Simulation summary

Rb7NbAs4 (Pmn21, No. 31) by r2SCAN+rVV10 → magnetic moment per atom 0.0 μB/atom
BaNb7O9 (P4/mmm, No. 123) by PBEsol+DMFT at 600 K → magnetic-ion contribution to the states at the poorer edge of the DMFT gap (0 if there is no gap or a wide band sets it) 0.00 %
V8O15 (P-1, No. 2) by r2SCAN+U → average volume per atom 10 Å³ per atom; vs experimental value: volume 9.90 Å³/atom (diffraction)
α-CdP2 by a photovoltaic cell's simulation (drift-diffusion, with HSE06's gap and AMSET on r2SCAN's bands) → η_cell under solar irradiation 7.5 %, fill factor (FF) under sunlight 85 %, short-circuit photocurrent normalised to incident solar power 67 mA/W, Voc (solar illumination) 1.34 V
Li2S (P63/mmc, No. 194) by HSE06 → theoretical electronic band gap 4.7 eV
Dy4Mg3Co2(20-1) surface (P2/m, No. 10) by r²SCAN → work function Φ 2.9 eV
Zr5S2(311) surface (C2/c, No. 15) by r²SCAN → work function Φ 3.3 eV
Ti10Ga3Sb3 (Fmm2) by r²SCAN → rigidity modulus 74 GPa, Young modulus 187 GPa
FeO (C2/c), (31-1) surface by r²SCAN → surface energy σ 0.3 J/m^2
CoPt4 (I4/mmm, No. 139) by r²SCAN → formation energy from the elements -0.1 eV/atom
Sb2Si3O9 (P63/m, No. 176) by r2SCAN+rVV10 → bulk modulus B_0 51 GPa
LiFe6Ge5 (R-3m) by r²SCAN → average volume per atom 13 Å³ per atom; vs experimental value: volume 13.38 Å³/atom (diffraction)
ScPtBi (F-43m, No. 216) by r²SCAN → magnetic moment per atom 0.0 μB/atom
SrAl2Sb2O7 (R32, No. 155) by derived from diffusion Monte Carlo on cohesion (with LDA's fixed nodes) and from the RPA on formation and cohesion (on r2SCAN's orbitals) → amount by which the random phase approximation underestimates the cohesive energy 0.26 eV/atom
Hf2TiN3 (P63/mmc) by r²SCAN → rigidity modulus 157.1 GPa, Young modulus 394 GPa
BaCaMgP2 (Cmc21) by derived from diffusion Monte Carlo on cohesion (with LDA's fixed nodes) and from the RPA on formation and cohesion (on r2SCAN's orbitals) → amount by which the random phase approximation underestimates the cohesive energy 0.07 eV/atom